crystal & space group & system & theory & remark & result & experimental value \\
\hline
Ta2NbCN2 & Amm2 & (010) surface, 13.8 Å film & DFT-r2SCAN & - & work function 4.53 eV & - \\
Na5Li3HfO6 & R3 & - & SevenNet-0 (machine-learned potential) & doubtful: the cell and its end members may not have kept one structure & excess enthalpy over a mechanical mixture of R3̄ Li₈HfO₆ and R3̄ Na₈HfO₆ -4.639 meV atom⁻¹ & - \\
HgTe & F-43m & (110) surface, 11.8 Å film & DFT-PBE & - & surface formation energy 0.13 J/m² & - \\
beta-tin-type InSb & I-4m2 & - & DFT-PBE & - & D(E) averaged from about 0.2 eV below to about 0.2 eV above E_F 0.406 states/eV per atom; average Fermi velocity 11.97 10⁵ m/s & - \\
ordered Zr₀.₅Ti₀.₅N & P6̄m2, No. 187 & (112̄0) surface, 6.1 Å slab & vdW-DF-cx & - & work function 2.99 eV & - \\
Hg₄Au₃AgTe₄I₄ & Pm, No. 6 & - & PET-OMAD-S (machine-learned potential) & - & average volume per atom 32.9 Å^3/atom & - \\
α-cristobalite silicon(IV) oxide & P4₁2₁2, No. 92 & (001) surface, 10.6 Å slab & DFT-r2SCAN & - & VBM depth below vacuum 8.49 eV & SiO2 (amorphous): ionisation energy 9.4 eV \\
Al₃Ga₂As₃Sb₂ & R3m, No. 160 & - & PET-OMat-S (machine-learned potential) & - & lowest optical-branch frequency at the BZ center (negative for an imaginary mode) 38.27 cm⁻¹ & - \\
HfZr2CN2 & P-3m1 & (10-10) surface, 8.4 Å film & DFT-PBEsol & - & surface formation energy 2.95 J/m² & - \\
rock-salt SrTe & Fm-3m & (110) surface, 18.7 Å film & HSE06+D3(BJ) & - & computed band gap 2.17 eV & bulk SrTe (Fm-3m): smallest direct gap 3.6 eV (optical spectroscopy) \\
covellite CuS & P63/mmc & neutral Cu vacancy (3-fold site), 36-atom cell, S-rich & PBE+D4 & doubtful: it includes the strain energy of another functional's geometry & E_f 0.30 eV & - \\
rocksalt stannous selenide & Fm3̄m, No. 225 & point defect In(Sn), 1/16 substitution & DFT-PBE & - & lattice parameter a 6.059 angstrom; avg. dopant–NN distance (6 neighbors) 3.036 angstrom; volume change per atom -0.355 % & - \\
Al₃As₂Sb & I4̄m2, No. 119 & point defect v(Al)× (next to 4 As), 54-atom cell, chemical potentials of the pure elements & DFT-r2SCAN & doubtful & E_f 4.00 eV & - \\
Zn₂CdS₂Se & P3m1, No. 156 & (112̄0) surface, 3.9 Å slab & vdW-DF & - & E_vac − E_CBM 3.42 eV & - \\
RbAsF₆ (rubidium hexafluoroarsenate(V)) & R3̄, No. 148 & (112̄0) surface, 3.9 Å slab & RPBE & doubtful: it includes the strain energy of another functional's geometry & surface formation energy 0.05 J/m² & - \\
Mg₃H₂Cl₄ & I4/mmm, No. 139 & (100) surface, 3.6 Å slab & DFT-PBEsol & - & VBM depth below vacuum 7.38 eV & - \\
NiRu₃ & P6̄m2, No. 187 & point defect Ru(Ni)×, biaxially strained by +1% in the (0001) plane, cell of 36 atoms & DFT-PBE & - & average outward displacement of the defect's nearest neighbors 0.008 angstrom; largest atomic shift in the host crystal 0.018 angstrom & - \\
ZrP₂ (zirconium diphosphide) & Pnma, No. 62 & - & DFT-PBEsol & - & average volume per atom 16.2 Å^3/atom & volume 16.69 Å³/atom (diffraction) \\
Zn₁₇Lu₂ & R3̄m, No. 166 & - & AM05 & - & E_form -0.24 eV atom⁻¹ & - \\
LaTeO & Cmce, No. 64 & - & DFT-PBE & - & E_form -2.40 eV atom⁻¹ & - \\
CdMgSi₂As₄ & I4̄, No. 82 & - & WC & - & average volume per atom 24.0 Å^3/atom & - \\
AlInPSb & R3m, No. 160 & - & DFT-PBE & - & average volume per atom 28.2 Å^3/atom & - \\
Ga₃PAsSb & P3m1, No. 156 & point defect Te(Sb), doped with 11.1% tellurium & DFT-PBEsol & doubtful & D(E) averaged from about 0.4 eV below to about 0.4 eV above E_F 0.082 states/eV per atom & - \\
InSc₂Y₂N₅ & R3̄m, No. 166 & point defect v(N)× (next to 6 Sc), calculated in a cell of 30 atoms & DFT-PBEsol & - & computed largest energy gap near the Fermi level 0.974 eV; computed energy gap between occupied and unoccupied states 0.000 eV & - \\
PbSnCa₄O₈ & P2/m, No. 10 & - & DFT-PBE & - & static ε_r 14.3 & - \\
PtNi & R3̄m, No. 166 & (101̄0) surface, 4.7 Å slab & PET-OMat-S (machine-learned potential) & - & surface formation energy 1.93 J/m² & - \\
Sr2CrVO6 & Fm-3m & neutral B interstitial, 40-atom cell & DFT-PBE & doubtful: the moment doesn't fit the electron count, so bands are partly filled on this k-mesh & net spin magnetisation per cell 10.86 μB; maximum spin magnetic moment on a single atom 2.594 μB & - \\
PtSnS₄ & C2/m, No. 12 & - & DFT (LDA) & - & CBM effective mass 0.42 m_e & - \\
HfGeSi₂O₈ & Pmm2, No. 25 & point defect Hᵢ×, 24-atom cell, chemical potentials of the pure elements & revPBE & doubtful: it includes the strain energy of another functional's geometry & E_f 2.25 eV & - \\
Al₃CoTaTi & Amm2, No. 38 & - & MACE-MPA-0 (machine-learned potential) & - & compression modulus 148 GPa & - \\
ordered Cd₀.₅Mg₀.₅Te & P3m1, No. 156 & (112̄0) surface, 6.9 Å slab & DFT-r2SCAN & - & E_vac − E_CBM 3.24 eV & - \\
In₇Pt₃ & Im3̄m, No. 229 & point defect Cd(In) (4-fold site), 1/28 substitution & DFT-r2SCAN & - & D(E) averaged from about 0.4 eV below to about 0.4 eV above E_F 0.251 states/eV per atom & - \\